DFT results

[r2SCAN] ordered FeGa2.5Al0.5 (#4): largest atom-resolved magnetic moment = 0.15 Bohr magnetons, magnetization = 0.00 T
[r²SCAN, of the electrons alone, at long wavelengths] anhydrous borax (#110): linear birefringence = 0.054, RI = 1.553 [lab value: Na2B4O7 (amorphous): refractive index 1.5147 (at 589 nm, fused borax glass)]
[r2SCAN] CuTi2C (#194): shear modulus of elasticity = 37 GPa, E-modulus = 102 GPa
[r2SCAN] ZnNiHoSi2 (#119), (112) face, non-spin-polarized: WF = 4.48 eV
[r²SCAN+U] monoclinic cupric oxide: shear modulus of elasticity = 29 GPa, E-modulus = 80 GPa [lab value: shear modulus 47 GPa (polycrystal, measured elastic data extrapolated to full density), Young's modulus 125 GPa (polycrystal, measured elastic data extrapolated to full density)]
[r2SCAN] Tc2Y (#62): shear modulus of elasticity = 27 GPa, E-modulus = 76 GPa
[anisotropic Eliashberg theory in PBEsol] Li2Zr3N4 (R-3m): Tc (aniso. Eliashberg) = 13.1 K
[r2SCAN] AuCl (I41/amd): atomic volume = 25.9 Å³/atom
[r2SCAN] Zr8Tc (R-3), (11-23) surface: WF = 3.43 eV
[r2SCAN] AlGa2Li4 (#166), (01-12) face: WF = 3.12 eV
[PBEsol] Be2Au (#139), (211) face: WF = 4.89 eV
[HSE06] ScCu3O6 (#65): thermal-conductivity-weighted median phonon mean free path at 300 K from HSE06 BTE calculations = 131.7 nm, proportion of heat-carrying phonon scattering due to 4-phonon interactions at 300 K (Peierls-Boltzmann equation, HSE06 hybrid functional) = 11.9 %, ΔκL/κL from natural to isotopically pure composition (HSE06, 300 K) = 0.3 %
[r2SCAN] Ti5Ge2Si (#140), spin-orbit: if heavy: electrical resistivity due to phonon scattering at 300 K in the direction of highest conductivity (r²SCAN plus any spin-orbit coupling correction) = 31.88 μΩ cm, maximum-to-minimum directional resistivity ratio from r2SCAN with any spin-orbit coupling correction = 3.78, phonon-limited resistivity at 77 K from the Ziman formula (r2SCAN, including any spin-orbit correction) = 7.32 μΩ cm, temperature coefficient of the phonon-limited resistivity at 300 K (r2SCAN, with any spin-orbit correction) = 0.383 % per K, r2SCAN Drude scattering time τ of electrons at 300 K, including any SOC correction = 13.0 fs, unscreened free-carrier plasma energy (r2SCAN meta-GGA, any SOC correction included) = 2.46 eV
[r²SCAN+U] WFeZn2O6 (#1): computed electronic band gap = 1.66 eV
[r²SCAN+rVV10] WAl2SiON4 (#156): B0 = 163 GPa
[r2SCAN] CrFeRb4O8 (#31): ⁵⁷Fe Mössbauer quadrupole splitting ΔEQ = 0.05 mm/s
[phonons at Γ and the response to a field (r²SCAN)] Hg3Sr3Sb4 (#220), temperature: 300, bands: hse06, carriers: electrons, doping: 19: static dielectric constant used in AMSET = 41.4, effective polar optical phonon energy = 11 meV
[HSE06] SbAs9Cl26 (P1): computed electronic band gap = 2.22 eV
[r2SCAN] NiCo2Fe (#123), (221) face: WF = 4.60 eV
[harmonic phonons (r²SCAN, with PBEsol+U's Born charges)] UCsO3 (#221): lowest optical phonon frequency ω_opt(Γ) in r2SCAN (< 0 if imaginary) = 115 1/cm, max. phonon frequency at q = 0 (r2SCAN, without NAC) = 311 1/cm, DFT (r2SCAN) frequency of the lowest-lying period-doubling lattice mode (imaginary taken as negative) = -127 1/cm, r2SCAN imaginary soft-mode frequency (most negative value, 0 if none) = -127 1/cm, upper limit of the r2SCAN phonon spectrum = 732 1/cm, octahedral tilt mode frequency (r2SCAN, negative if imaginary) = 195 1/cm
[r²SCAN+rVV10] W2AlTlO8 (#164): density ρ = 6.24 g/cm3, energy above the lowest-energy combination of other phases = 45 meV atom⁻¹, cohesive energy Ec = 6.17 eV atom⁻¹
[r2SCAN] Al2CuNi (#225), (211) face, non-spin-polarized: WF = 4.54 eV
[PBEsol] Tc2Yb (#194): ΔEf = -0.03 eV atom⁻¹
[r²SCAN's bands fitted to HSE06's (with spin-orbit coupling)] MgSb2Te2Se2 (R-3m), temperature: 600, bands: hse06, carriers: electrons, doping: 19: Eg used (HSE06+SOC) = 0.56 eV